Computed values

compound & symmetry & case & expt. & functional & remark & result \\
\hline
Hf1 S2 Se4 Sn2 & - & neutral vacancy on the S sublattice in a sheet, 27-atom cell & - & LDA & doubtful & electron affinity 5.5 eV \\
Cs2PbF2Cl2 & I4/mmm & (100) surface, 7.3 Å film & - & N12-SX & doubtful: it includes the strain energy of another functional's geometry & surface energy γ 0.2 J/m2 \\
H-type lanthanum pyrosilicate & - & neutral vacancy on the Si sublattice (site 1 of 4), 44-atom cell & - & DD-r2SCANH & - & theoretical width of the largest electronic gap close to E$_F$ 3.468 eV; theoretical occupied-unoccupied gap 3.267 eV; net spin magnetization integrated over the cell 2 μ_B; maximum site-projected spin moment 0.721 μ_B \\
Pd2 S1 Se1 Te2 & P2$_1$, monoclinic & - & - & HSE06 & - & theoretical band gap 0.0 eV \\
As1 P1 & C2/m, monoclinic & two-dimensional (2D) nanosheet, 3 layers & bulk P0.5As0.5 (alloy, Cmce): band gap = 0.26 eV (absorption edge from polarised infrared reflection) & rVV10 & - & theoretical min. direct gap 0.438 eV \\
Zr2SeS & Imma & - & - & SCAN & doubtful: it includes the strain energy of another functional's geometry & alloy formation enthalpy from the P4/nmm parent compounds ZrS and ZrSe 23.97 meV per atom \\
Ag5 Bi1 Te6(010) surface & C2/m, monoclinic & 6.2 Å film & - & r2SCAN & - & work function φ 4.9 eV \\
Au1 Cu1 In1(001) surface & I4/mmm, tetragonal & 6.8 Å film & - & HSE06 & - & theoretical band gap 0.0 eV \\
Cu3 Nb2 O8 & P$\bar{1}$, triclinic & - & Cu3 Nb2 O8 (P-1): band gap = 2.5 eV (film, 145 nm, 295 K, UV-vis absorption edge) & HSE06 & not the ground state; doubtful & theoretical width of the largest electronic gap close to E$_F$ 2.930 eV \\
In3 Pt2 & P$\bar{3}$m1, trigonal & Hf at the In position (6-fold site), 1 in 18 & - & PET-MAD-S 1.6 (machine-learned potential) & - & substitution energy E$_{sub}$ -0.9 eV \\
Al1 Mo4 Ti1 W2 & R$\bar{3}$m, rhombohedral & neutral Al-on-Ti antisite, 32-atom cell, from the pure elements & - & r2SCAN+rVV10+SOC & - & E$_{form}$ 0.7 eV \\
TaNi4Ga & C2/m & - & - & PBEsol & - & lowest ω$_{opt}$(Γ) (< 0 if imaginary) 61.23 cm^-1 \\
γ-palladous chloride & P2$_1$/c, monoclinic & - & - & rVV10 & - & directionally averaged hole effective mass (harmonic mean) 1.677 m0 \\
As1 Cu1 K1 Rb1 & P2$_1$/m, monoclinic & Ba at the Rb position, 1 in 8 & - & HSE06 & - & theoretical width of the largest electronic gap close to E$_F$ 1.689 eV; theoretical occupied-unoccupied gap 0.000 eV \\
Ca1 Pd6 Y1 & P$\bar{6}$m2, hexagonal & neutral vacancy on the Y sublattice, 48-atom cell, from the pure elements & - & HSE06 & doubtful: it includes the strain energy of another functional's geometry & E$_{form}$ 5.9 eV \\
Al2 Pt3 Zn1 Zr3(010) surface & Amm2, orthorhombic & 18.3 Å film & - & PBEsol & - & surface energy γ 2.2 J/m2 \\
zircon-type praseodymium chromate(V) & - & (110) face, 5.1 Å film & - & PBEsol & - & electronic density of states near the Fermi level (within about 0.2 eV) 1.139 states/eV per atom; degree of spin polarisation around E$_F$ 100 %; maximum site-projected spin moment 1.818 μ_B \\
silicon(IV) oxide & Cmc2$_1$, orthorhombic & neutral O self-interstitial, 24-atom cell, O-rich & - & r2SCAN & - & E$_{form}$ 2.0 eV \\
TlAlMo2O8 & P-3m1 & neutral O vacancy (2-fold site), 36-atom cell & - & WC & - & theoretical width of the largest electronic gap close to E$_F$ 2.624 eV; theoretical occupied-unoccupied gap 1.171 eV \\
magnesium scandium selenide & P$\bar{4}$2m, tetragonal & - & - & HSE06 & - & Hill shear modulus 10.65 GPa; E$_{VRH}$ 28.33 GPa; elastic stiffness constant C$_{11}$ 36.59 GPa; elastic stiffness constant C$_{12}$ 25.48 GPa; elastic stiffness constant C$_{13}$ 23.17 GPa; elastic stiffness constant C$_{33}$ 34.40 GPa \\
Be2 Ge1 P4 Sn1(100) surface & I$\bar{4}$, tetragonal & 7.9 Å film & - & PBEsol & doubtful: the cells may differ in a second way, such as a distortion that only some of them made, so their differences needn't come from the stated change & surface energy γ 1.1 J/m2 \\
Ga1 La2 Pt3 Si4 & P$\bar{4}$m2, tetragonal & neutral vacancy on the Si sublattice (site 2 of 3), 30-atom cell & - & HISS & - & electronic density of states near the Fermi level (within about 0.4 eV) 0.290 states/eV per atom \\
La2 Pd1 Pt1 & - & slab model of the (11$\bar{2}$0) surface, about 8 Å thick ({110} on the underlying cubic axes) & - & HSE06 & - & theoretical band gap 0.0 eV \\
half-Heusler HfRhAs(110) surface & F$\bar{4}$3m, cubic & 10.6 Å film & - & r2SCAN & - & mean NN distance 2.555 Å; film thickness (nucleus to nucleus) 8.677 Å; minimum nearest-neighbour distance 2.501 Å \\
Ag1 Al3 Ge2 Y3 & P31m, trigonal & neutral vacancy on the Y sublattice, 27-atom cell, from the pure elements & - & PBEsol & - & E$_{form}$ 2.8 eV \\
Pt2 Sc1 Y1 & P2$_1$/m, monoclinic & Co at the Pt position (10-fold site), 1 in 16 & - & r2SCAN & - & electronic density of states near the Fermi level (within about 0.4 eV) 0.529 states/eV per atom \\
SrSn4 & C2/c & Pb substituting for Sn (11-fold site), 1 in 24 & - & LAK & doubtful: it includes the strain energy of another functional's geometry & substitution energy E$_{sub}$ -0.2 eV \\
Be1 Cd4 S1 Se4 & R3m, rhombohedral & neutral interstitial H atom, 40-atom cell, from the pure elements & - & HSE06 & doubtful: it includes the strain energy of another functional's geometry & E$_{form}$ 2.2 eV \\
As1 Ce1 O1 Ru1(101) surface & P4/nmm, tetragonal & 7.2 Å film & - & r2SCAN & doubtful: the cell isn't fully relaxed & net magnetic moment μ 0.1 μB/atom \\
Ir4 Ru1(110) surface & I4/m, tetragonal & 17.1 Å film & - & PBEsol & - & electronic density of states near the Fermi level (within about 0.2 eV) 1.037 states/eV per atom \\
Ag2 In1 & - & slab model of the (001) surface, about 12 Å thick ({0001} on the underlying hexagonal axes), with Sn for the outermost In & - & r2SCAN & doubtful & work function φ 4.3 eV \\
Ag2 V3(110) surface & I4/mmm, tetragonal & 6.4 Å film & - & BLYP & - & work function φ 3.8 eV \\